DFT results

## AgCu2In [P-6m2]
PET-OMat-S (machine-learned potential) results
remark: without LO-TO splitting
ω_max(Γ): 246 cm-1

## B2 YZn
r²SCAN results
remark: without LO-TO splitting
ω_max(Γ): 148 cm-1

## TiN, +2.4% uniaxial strain along [111]
PBEsol results
remark: without LO-TO splitting
ω_max(Γ): 525 cm-1

## Heusler TiCu2Al, at 4 GPa
PBEsol results
remark: without LO-TO splitting
ω_max(Γ): 307 cm-1

## AlAs, +1.5% uniaxial strain along [001]
GFN1-xTB (tight binding) results
remark: without LO-TO splitting
ω_max(Γ): 336 cm-1
expt.: unstrained AlAs (zinc blende, F-43m): highest zone-centre phonon 363 cm⁻¹ (Raman)

## B2 NiAl [Pm-3m]
PBEsol results
remark: without LO-TO splitting
ω_max(Γ): 304 cm-1

## tetragonal HfTiGe2 [P4/mmm, No. 123]
PET-OMat-S (machine-learned potential) results
remark: without LO-TO splitting
ω_max(Γ): 249 cm-1

## CsCl-type KBr
PBEsol results
remark: without LO-TO splitting
ω_max(Γ): 90 cm-1
expt.: KBr (Fm-3m): highest zone-centre phonon 115 cm⁻¹ (film, far-infrared transmission)

## HgZnS2 [R3m]
PET-OMAD-S (machine-learned potential) results
remark: without LO-TO splitting
ω_max(Γ): 323 cm-1

## rhombohedral Al2PN [R3m, No. 160]
LDA results
remark: without LO-TO splitting
ω_max(Γ): 716 cm-1

## orthorhombic Ca2Pd2Mg [Immm, No. 71]
PET-OMAD-S (machine-learned potential) results
remark: without LO-TO splitting
ω_max(Γ): 287 cm-1

## NaCl-type RbBr
PET-OMAD-S (machine-learned potential) results
remark: without LO-TO splitting
ω_max(Γ): 84 cm-1
expt.: RbBr (Fm-3m): highest zone-centre phonon 88 cm⁻¹ (film, far-infrared transmission)

## trigonal Cu3Bi2 [P-3m1, No. 164]
PBEsol results
remark: without LO-TO splitting
ω_max(Γ): 182 cm-1

## cubic CoAl [Pm-3m, No. 221], on the lattice of IrAl
PBEsol results
remark: without LO-TO splitting
ω_max(Γ): 239 cm-1

## cubic TiWMoAl [F-43m, No. 216]
r²SCAN results
remark: without LO-TO splitting
ω_max(Γ): 341 cm-1

## antifluorite Be2C, at 15 GPa
PBEsol results
remark: without LO-TO splitting
ω_max(Γ): 768 cm-1

## tetragonal LiAlGe [P4/nmm, No. 129]
PBEsol results
remark: without LO-TO splitting
ω_max(Γ): 349 cm-1

## vacancy-ordered double perovskite Cs2PbCl6
PBEsol results
remark: without LO-TO splitting
ω_max(Γ): 263 cm-1

## tetragonal ZrWTi2Si4 [I-4m2, No. 119]
PBEsol results
remark: without LO-TO splitting
ω_max(Γ): 444 cm-1

## L12 LaPd3 [Pm-3m, No. 221]
PET-OMAD-S (machine-learned potential) results
remark: without LO-TO splitting
ω_max(Γ): 220 cm-1

## antiperovskite Sc3InC [Pm-3m, No. 221]
PBEsol results
remark: without LO-TO splitting
ω_max(Γ): 451 cm-1

## WMo2 [I4/mmm]
EAM (force field) results
remark: without LO-TO splitting
ω_max(Γ): 245 cm-1

## rutile SnO2 [P42/mnm], at 3 GPa
PET-OMAD-S (machine-learned potential) results
remark: without LO-TO splitting
ω_max(Γ): 744 cm-1
expt.: SnO2 (rutile, P42/mnm) at ambient pressure: highest zone-centre phonon 782 cm⁻¹ (single crystal, B2g)

## rock-salt ScSb [Fm-3m], -1% biaxial strain in the (110) plane
PBEsol results
remark: without LO-TO splitting
ω_max(Γ): 235 cm-1

## zinc-blende HgSe [F-43m], at 2 GPa
PBEsol results
remark: without LO-TO splitting
ω_max(Γ): 136 cm-1
expt.: HgSe (F-43m) at ambient pressure: highest zone-centre phonon 133 cm⁻¹ (90 K, Raman scattering)

## rhombohedral AlBNSb [R3m, No. 160]
LDA results
remark: without LO-TO splitting
ω_max(Γ): 837 cm-1

## rock-salt TiC
PBEsol results
remark: without LO-TO splitting
ω_max(Γ): 542 cm-1

## NaTlO2 [R-3m], at 1.5 GPa
PBEsol results
remark: without LO-TO splitting
ω_max(Γ): 428 cm-1

## AuCu3-type MgPd3
PBEsol results
remark: without LO-TO splitting
ω_max(Γ): 267 cm-1

## hcp Hf [P63/mmc], +4.5% shear strain between [1-100] and [11-20]
PBEsol results
remark: without LO-TO splitting
ω_max(Γ): 103 cm-1

## tetragonal Ti2CuAl [P4/mmm, No. 123]
PBEsol results
remark: without LO-TO splitting
ω_max(Γ): 318 cm-1

## B2 MgAg [Pm-3m, No. 221], +4.5% biaxial strain in the (001) plane
PBEsol results
remark: doubtful: the k-mesh, or the interpolation on it, may be too coarse; without LO-TO splitting
ω_max(Γ): 194 cm-1